Simulation summary

We ran PBE on hexagonal CrTi₆C₄Al (P6̄m2) (-0.5% biaxial strain in the (0001) plane) and found that its a is 3.043 angstrom, its c lattice constant is 18.58 angstrom, its mass density is 4.615 g/cm3, its mean nearest-neighbor separation is 2.223 angstrom, its shortest bond length from Cr to its first coordination sphere is 2.800 angstrom and its longest Cr bond length in the first coordination shell is 3.043 angstrom.
We ran r2SCAN on monoclinic Na₄SnO₃ (Cc) (-0.8% biaxial strain in the (100) plane) and found that its a is 5.802 angstrom, its length of lattice vector b is 16.46 angstrom, its c lattice constant is 5.802 angstrom, its mass density is 3.295 g/cm3, its mean nearest-neighbor separation is 2.161 angstrom and its shortest bond length from Sn to its first coordination sphere is 2.026 angstrom.
When Zn4S3O (P3m1) (-2% biaxial strain in the (0001) plane) is calculated with PBEsol, the a is 3.587 angstrom, the c lattice constant is 12.06 angstrom, the mass density is 4.616 g/cm3, the mean nearest-neighbor separation is 2.168 angstrom, the shortest bond length from Zn to its first coordination sphere is 1.953 angstrom and the longest Zn bond length in the first coordination shell is 2.303 angstrom.
We ran rVV10 on trigonal Ge₅C₇ (P3m1) (at 2 GPa) and found that its a is 2.965 angstrom, its c lattice constant is 18.46 angstrom, its mass density is 5.285 g/cm3, its mean nearest-neighbor separation is 1.819 angstrom, its shortest bond length from Ge to its first coordination sphere is 1.908 angstrom and its longest Ge bond length in the first coordination shell is 2.565 angstrom.
We ran r2SCAN on Sr3ZrHf2O9 (P4/mmm) (-0.75% biaxial strain in the (110) plane) and found that its a is 4.116 angstrom, its c lattice constant is 12.27 angstrom, its mass density is 6.831 g/cm3, its mean nearest-neighbor separation is 2.217 angstrom, its shortest bond length from Sr to its first coordination sphere is 2.892 angstrom and its longest Sr bond length in the first coordination shell is 2.929 angstrom.
We ran PBE on TaNbP2 (Imm2) and found that its a is 3.332 angstrom, its length of lattice vector b is 3.347 angstrom, its c lattice constant is 11.43 angstrom, its mass density is 8.750 g/cm3, its mean nearest-neighbor separation is 2.537 angstrom and its shortest bond length from P to its first coordination sphere is 2.536 angstrom.
We ran r2SCAN on rhombohedral La₄ZrSi₂O₁₂ (R3̄) (-2.4% biaxial strain in the (0001) plane) and found that its a is 5.289 angstrom, its c lattice constant is 27.00 angstrom, its mass density is 6.814 g/cm3, its mean nearest-neighbor separation is 1.943 angstrom, its shortest bond length from Si to its first coordination sphere is 1.739 angstrom and its longest Si bond length in the first coordination shell is 1.843 angstrom.
We ran PBE on tetragonal Cu₂Co₂AsSb (P4mm) (-0.75% uniaxial strain along [110]) and found that its a is 3.853 angstrom, its c lattice constant is 5.870 angstrom, its mass density is 8.417 g/cm3, its mean nearest-neighbor separation is 2.479 angstrom, its shortest bond length from Cu to its first coordination sphere is 2.532 angstrom and its longest Cu bond length in the first coordination shell is 2.744 angstrom.
When Ta4WC5 (I4/m) is calculated with PBE, the a is 7.046 angstrom, the c lattice constant is 4.453 angstrom, the mass density is 14.54 g/cm3, the mean nearest-neighbor separation is 2.210 angstrom, the shortest bond length from Ta to its first coordination sphere is 2.205 angstrom and the longest Ta bond length in the first coordination shell is 2.243 angstrom.
When tetragonal SrNi₂Ge₂ (I4/mmm) is calculated with PBEsol, the a is 4.132 angstrom, the c lattice constant is 10.16 angstrom, the mass density is 6.705 g/cm3 and the mean nearest-neighbor separation is 2.530 angstrom. As measured, it has a = 4.17, c = 10.25 Å.
We ran PBEsol on orthorhombic HfZr₂TiO₈ (Pmm2) and found that its a is 3.544 angstrom, its length of lattice vector b is 4.992 angstrom, its c lattice constant is 7.033 angstrom, its mass density is 7.164 g/cm3, its mean nearest-neighbor separation is 2.130 angstrom and its shortest bond length from O to its first coordination sphere is 2.087 angstrom.
We ran PBEsol on monoclinic HfMoCN (Pm) (+1.5% biaxial strain in the (001) plane) and found that its a is 5.340 angstrom, its length of lattice vector b is 5.899 angstrom, its c lattice constant is 5.246 angstrom, its mass density is 10.51 g/cm3, its mean nearest-neighbor separation is 2.089 angstrom and its shortest bond length from Hf to its first coordination sphere is 2.090 angstrom.
We ran LDA on monoclinic Ta₂Nb₂AsBi₃ (C2) (+1% biaxial strain in the (001) plane) and found that its a is 5.270 angstrom, its length of lattice vector b is 12.33 angstrom, its c lattice constant is 5.184 angstrom, its mass density is 12.32 g/cm3, its mean nearest-neighbor separation is 2.719 angstrom and its shortest bond length from Bi to its first coordination sphere is 2.780 angstrom.
We ran PBE on orthorhombic ordered Ge₀.₄Si₀.₆ (Imm2) and found that its a is 3.941 angstrom, its length of lattice vector b is 3.943 angstrom, its c lattice constant is 27.86 angstrom, its mass density is 3.522 g/cm3 and its mean nearest-neighbor separation is 2.404 angstrom.
We ran LDA on trigonal Zn₈S₃Se₃Te₂ (P3m1) and found that its a is 3.938 angstrom, its c lattice constant is 25.85 angstrom, its mass density is 5.316 g/cm3 and its mean nearest-neighbor separation is 2.371 angstrom.
When PbTiS3 (Pm-3m) (at 6 GPa) is calculated with r2SCAN, the a is 4.661 angstrom, the mass density is 5.760 g/cm3, the mean nearest-neighbor separation is 2.524 angstrom, the shortest bond length from Pb to its first coordination sphere is 3.296 angstrom, the longest Pb bond length in the first coordination shell is 3.296 angstrom and the ΔV/V is -6.077 %. Measurements on PbTiS3 (tetragonal) at ambient pressure find a density of 5.6 g/cm³ (experimental density).
When SnSi6C7 (R3m) (at 2 GPa) is calculated with PBE, the a is 3.155 angstrom, the c lattice constant is 54.44 angstrom, the mass density is 3.942 g/cm3, the mean nearest-neighbor separation is 1.900 angstrom, the shortest bond length from Sn to its first coordination sphere is 2.051 angstrom and the longest Sn bond length in the first coordination shell is 2.203 angstrom.
We ran PBEsol on tetragonal Ba₈As₄OH₂ (I4/mmm) (+1% uniaxial strain along [001]) and found that its a is 5.001 angstrom, its c lattice constant is 35.86 angstrom, its mass density is 5.244 g/cm3, its mean nearest-neighbor separation is 2.815 angstrom, its shortest bond length from Ba to its first coordination sphere is 2.501 angstrom and its longest Ba bond length in the first coordination shell is 3.984 angstrom.
We ran PBEsol on B2 ZrRu and found that its a is 3.232 angstrom, its mass density is 9.455 g/cm3 and its mean nearest-neighbor separation is 2.799 angstrom. Experiment gives it a = 3.253 Å (diffraction).
We ran PBE on a free-standing 2D crystal of GeSe and found that its a is 3.979 angstrom, its length of lattice vector b is 4.243 angstrom, its mean nearest-neighbor separation is 2.539 angstrom, its thickness between the outermost atoms is 2.616 angstrom, its shortest bond length from Se to its first coordination sphere is 2.539 angstrom and its longest Se bond length in the first coordination shell is 2.666 angstrom.
We ran PBEsol on 39R-SiC (R3m) and found that its a is 3.081 angstrom, its c lattice constant is 98.24 angstrom, its mass density is 3.216 g/cm3, its mean nearest-neighbor separation is 1.886 angstrom and its shortest interatomic distance involving Si is 1.885 angstrom. As measured, it has a = 3.08, c = 83.1 Å (33R). As measured, SiC (moissanite (hexagonal), P63mc) has a density of 3.2 g/cm³.
We ran PBE on orthorhombic MoPt₂ (Immm) (-1.2% biaxial strain in the (001) plane) and found that its a is 2.746 angstrom, its length of lattice vector b is 3.925 angstrom, its c lattice constant is 8.429 angstrom, its mass density is 17.77 g/cm3, its mean nearest-neighbor separation is 2.745 angstrom and its shortest bond length from Pt to its first coordination sphere is 2.744 angstrom. As measured, MoPt2 (Immm) has a = 2.748, b = 3.915, c = 8.238 Å (diffraction, on the paper's own axes).
When hexagonal K₅NaSe₃ (P6̄2m) is calculated with PBE, the a is 9.012 angstrom, the c lattice constant is 4.822 angstrom, the mass density is 2.229 g/cm3 and the mean nearest-neighbor separation is 3.101 angstrom.
We ran r2SCAN on hexagonal NbMoN₂ (P6̄m2) and found that its a is 2.916 angstrom, its c lattice constant is 11.30 angstrom, its mass density is 8.650 g/cm3, its mean nearest-neighbor separation is 2.192 angstrom, its shortest bond length from Mo to its first coordination sphere is 2.176 angstrom and its longest Mo bond length in the first coordination shell is 2.177 angstrom.
When orthorhombic ordered Ti₀.₅Hf₀.₅ (Pmm2) is calculated with PBEsol, the a is 2.986 angstrom, the length of lattice vector b is 4.711 angstrom, the c lattice constant is 8.155 angstrom, the mass density is 9.831 g/cm3, the mean nearest-neighbor separation is 2.791 angstrom and the shortest bond length from Hf to its first coordination sphere is 2.740 angstrom.
We ran r2SCAN on trigonal ordered Hg₀.₂₅Zn₀.₇₅Te (P3m1) and found that its a is 4.387 angstrom, its c lattice constant is 14.51 angstrom, its mass density is 6.228 g/cm3, its mean nearest-neighbor separation is 2.672 angstrom, its shortest bond length from Zn to its first coordination sphere is 2.644 angstrom and its longest Zn bond length in the first coordination shell is 2.678 angstrom.
We ran PBE on TbNiCu5 (Pnma) and found that its a is 8.026 angstrom, its length of lattice vector b is 4.981 angstrom and its c lattice constant is 10.01 angstrom.
We ran PBEsol on tetragonal ordered Mg₀.₂Cd₀.₈Se (I4̄m2) and found that its a is 4.294 angstrom, its c lattice constant is 30.16 angstrom, its mass density is 5.189 g/cm3 and its mean nearest-neighbor separation is 2.617 angstrom.
We ran PBEsol on orthorhombic Cs₂PbO₃ (Cmc2₁) (at 2 GPa) and found that its a is 11.12 angstrom, its length of lattice vector b is 7.622 angstrom, its c lattice constant is 6.009 angstrom, its mass density is 6.798 g/cm3, its mean nearest-neighbor separation is 2.359 angstrom and its shortest bond length from Cs to its first coordination sphere is 2.862 angstrom. In the lab, Cs2PbO3 (Cmc21) shows a = 11.32, b = 7.84, c = 6.05 Å (on the paper's own axes).
When Lu6Cr6Mn17 (Fm-3m) is calculated with PBE, the a is 11.90 angstrom.
When TaSi2C3 (P3m1) (-1% biaxial strain in the (0001) plane) is calculated with PBEsol, the a is 3.126 angstrom, the c lattice constant is 8.083 angstrom, the mass density is 6.632 g/cm3, the mean nearest-neighbor separation is 1.919 angstrom, the shortest bond length from Ta to its first coordination sphere is 2.032 angstrom and the longest Ta bond length in the first coordination shell is 2.156 angstrom.
When trigonal InAlAsSb (P3m1) is calculated with PBE, the a is 4.351 angstrom, the c lattice constant is 7.239 angstrom, the mass density is 4.735 g/cm3 and the mean nearest-neighbor separation is 2.646 angstrom.